In2Ga2P3As [R3m], neutral H interstitial, 48-atom cell, from the pure elements; r²SCAN+rVV10 (remark: doubtful: it includes the strain energy of another functional's geometry); formation energy E_f: 1.44 eV
PdAu3Sn6 [P21/c], (001) surface, 19.2 Å film; HSE06 hybrid DFT (remark: doubtful); N(E) within ~0.2 eV of EF: 0.316 states/eV per atom
ordered Cd0.75Zn0.25S0.5Te0.5 [Pmm2]; HSE06 hybrid DFT; calculated widest band gap in the vicinity of the Fermi level: 1.387 eV; calculated ε(lowest unoccupied) − ε(highest occupied): 1.387 eV
Ti10PdSb5 [C2], neutral titanium on the antimony site (Ti_Sb) (next to 2 Pd and 8 Ti), 32-atom cell; HSE06 hybrid DFT; N(E) within ~0.4 eV of EF: 0.562 states/eV per atom
Ti3Pd4In2 [P-3m1]; r2SCAN meta-GGA; a-axis lattice constant: 4.495 angstrom; c: 8.500 angstrom; crystal density: 8.920 g/cm^3; average distance from each atom to its closest neighbor: 2.718 angstrom; shortest interatomic distance: 2.714 angstrom
ordered Zr0.2Ti0.8S2 [P-3m1], neutral interstitial oxygen atom (O_i), 45-atom cell, from the pure elements; r²SCAN+D3(BJ)-ATM; formation energy E_f: -0.91 eV
W4MoGe5Si5 [Cm], neutral Ge vacancy (next to 2 Ge, 3 Si and 5 W), 30-atom cell, from the pure elements; HSE06 hybrid DFT (remark: doubtful: it includes the strain energy of another functional's geometry); formation energy E_f: 2.33 eV
TiRuO3 [P21/m], (001) surface, 13.4 Å film; HSE06 hybrid DFT; calculated smallest direct gap: 2.297 eV
Ti2ZrMoC4 [R3m], neutral vacant carbon site (Va_C) (next to 3 Mo and 3 Ti), 32-atom cell, from the pure elements; r2SCAN meta-GGA; formation energy E_f: 0.03 eV
LaAgCuGe2 [I-4m2], (100) surface, 8.5 Å film; r2SCAN meta-GGA; electron work function: 3.58 eV
PdPbF6 [R-3m], nickel at the palladium position (Ni_Pd), 1 in 4; r2SCAN meta-GGA; a-axis lattice constant: 7.257 angstrom; c: 6.915 angstrom; average distance from the dopant site to its 6 nearest neighbors: 1.779 angstrom; change in average atomic volume: -1.807 %
ordered K0.5Na0.5HgBr3 [R-3], neutral vacant bromine site (Va_Br), 40-atom cell, from the pure elements; DFT (PBEsol); formation energy E_f: 2.20 eV
LaRuIrGa2 [I-4m2]; OFR2 (remark: doubtful: it includes the strain energy of another functional's geometry); formation energy: -0.64 eV per atom
Ru3Co [P63/mmc], (10-10) surface, 4.6 Å film; DFT (PBEsol); N(E) within ~0.2 eV of EF: 1.674 states/eV per atom
Ta2WAlC2 [P3m1], neutral vacant aluminum site (Va_Al) (next to 6 Al, 3 Ta and 3 W), 48-atom cell; r2SCAN meta-GGA; average outward relaxation of the first-neighbor shell around the defect: -0.010 angstrom; largest displacement of a host atom: 0.191 angstrom
SrMgAg5 [I-4m2], (100) surface, 7.2 Å film; HSE06 hybrid DFT (remark: doubtful); electron work function: 3.86 eV
InSeF [C2/m]; HSE06+D3; average interlayer spacing: 5.790 angstrom
TiMnFePt [F-43m], neutral Pt-on-Fe antisite, 32-atom cell, from the pure elements; N12 (remark: doubtful: it includes the strain energy of another functional's geometry); formation energy E_f: -0.41 eV
Lu2ScAlO6 [C2/m], yttrium at the scandium position (Y_Sc), 1 in 4; HSE06 hybrid DFT; a-axis lattice constant: 9.330 angstrom; unit-cell parameter b: 5.399 angstrom; c: 5.330 angstrom; average distance from the dopant site to its 6 nearest neighbors: 2.187 angstrom; change in average atomic volume: 2.262 %
Y3ScIn4 [P4/mmm], (110) surface, 10.3 Å film; HSE06 hybrid DFT (remark: doubtful: it includes the strain energy of another functional's geometry); surface energy: 0.93 J/m2
D019 WIr3 [P63/mmc]; DFT (PBEsol); V/N: 14.3 Å³ per atom [lab value: volume = 14.35 Å³/atom (diffraction)]
L12 AuCu3 [Pm-3m], Ag substituting for Cu, 1 in 24; HSE06 hybrid DFT; N(E) within ~0.4 eV of EF: 0.230 states/eV per atom
Ba4Mg4Bi2SbAsH4 [Pm]; PET-OMAD-S (machine-learned potential); speed of sound (shear waves, polycrystal): 1.936 km/s; θD from elastic constants: 220.2 K
Ru2NiAl3 [P4/mmm], (110) surface, 8.4 Å film; PET-OMat-S (machine-learned potential); surface energy: 1.95 J/m2